[r2SCAN+U] CaCoGe2O6 (space group C2/c): volume per atom = 12.0 A^3/atom
[r2SCAN meta-GGA] Sc2IrO6 (space group P321, no. 150): volume per atom = 11.7 A^3/atom
[r2SCAN meta-GGA] Sr7AgPd24O32 (space group Im-3, no. 204): volume per atom = 12.4 A^3/atom
[r2SCAN+D4] AgBi4Te7 (space group P-3m1, no. 164): volume per atom = 33.2 A^3/atom
[r2SCAN meta-GGA] Ca3Al2O6 (space group R-3m): volume per atom = 13.7 A^3/atom; vs measured: Ca3Al2O6 (Pm-3m): volume 13.43 Å³/atom (diffraction)
[r2SCAN meta-GGA] Fe3GaSi2 (space group P4/mmm): volume per atom = 10.6 A^3/atom
[r2SCAN meta-GGA] Ti3SnN2 (space group P63/mmc, no. 194): volume per atom = 12.6 A^3/atom
[r2SCANh] Sr20Au7SbO32 (space group I-42m, no. 121): volume per atom = 15.1 A^3/atom
[r2SCAN+rVV10] MnRh2O4 (space group Fd-3m): volume per atom = 11.3 A^3/atom
[r2SCAN meta-GGA] LaPt2Ge2 (space group P21/c): volume per atom = 19.5 A^3/atom
[r2SCAN+rVV10] CaGeN (space group P4/nmm): volume per atom = 15.7 A^3/atom
[r2SCAN+U] LiMnO(PO4) (space group P-1, no. 2): volume per atom = 9.9 A^3/atom